{"compound": "Ti3Ge", "space_group": "I-4", "system": "(110) surface", "method": "BEEF-vdW, on RPBE's structures", "energy of adsorption E_ad of oxygen at the BEEF-vdW level [eV]": -3.13}
{"compound": "Fe₂Ni₃", "space_group": "Cmmm", "method": "r2SCAN", "maximum local magnetic moment [μB]": 3.09, "net magnetization [T]": 1.68, "spin polarization ratio at the Fermi energy (absolute value) [%]": 51, "energy of the lowest non-ferromagnetic order relative to the ferromagnetic state [meV per magnetic atom]": 47, "experiment": "Fe0.4Ni0.6 (alloy, Fm-3m): saturation moment per atom = 1.5 μB (magnetisation)"}